DFT results

When HgInPS in R3m (on the lattice of HgInPSe) is calculated with r²SCAN, the elastic tensor component C33 is 103.8 GPa, the elastic tensor component C44 is 21.39 GPa, the Poisson's ratio (Voigt–Reuss–Hill average) is 0.274, the polycrystalline P-wave velocity is 3.738 km s⁻¹, the transverse elastic wave velocity in the polycrystal is 2.086 km s⁻¹ and the Debye temperature ΘD from the average sound velocity is 229.2 K. We ran r²SCAN on calcium-ferrite-type CaGa2O4 in Pnma and found that its V/N is 10.3 Å³ per atom. Experiment gives CaGa2O4 (P21/c) a volume of 13.29 Å³/atom (diffraction). When tetragonal barium tungstate is calculated with r²SCAN, the V/N is 16.9 Å³ per atom. We ran GGA-PBEsol on PdAuAg2Sn6 in P2 (-0.8% uniaxial strain along [100]) and found that its V/N is 22.7 Å³ per atom. We ran TASK on CoPtBr6 in C2/m (spins alternating (110) planes) and found that its magnetization M is 0.00 μ_B/atom. We ran WC on ordered Cd0.5Mg0.5S in I-42d and found that its average electron effective mass is 0.20 m_e. When FeCoSi in P3m1 (+2% biaxial strain in the (11-20) plane) is calculated with WC, the average DOS within approximately ±0.2 eV of the Fermi level is 0.648 states/eV per atom, the spin polarisation near the Fermi level is -16.06 % and the highest spin moment of any atom is 2.599 Bohr magnetons. We ran GGA-PBEsol on AgCrTeF2 in P4/mmm (spins parallel) and found that its lattice parameter a is 3.909 Å, its c is 5.715 Å, its volumetric mass density is 6.188 g/cc and its mean nearest-neighbour distance is 2.278 Å. When ordered TiS1.5Te0.5 in P3m1 (at 4 GPa) is calculated with HSE12s, the calculated E_gap is 0.00 eV. We ran LDA (VWN) on PbGe3C2 in P3m1 and found that its average DOS within approximately ±0.2 eV of the Fermi level is 0.147 states/eV per atom. We ran HSE on ordered Mg0.2Cd0.4Zn0.4O in Cc and found that its formation energy per atom is -1.56 eV atom⁻¹. We ran GGA-PBEsol on Mn4GaAl3 in Pmmm (spins ferromagnetic) and found that its magnetization M is 1.15 μ_B/atom.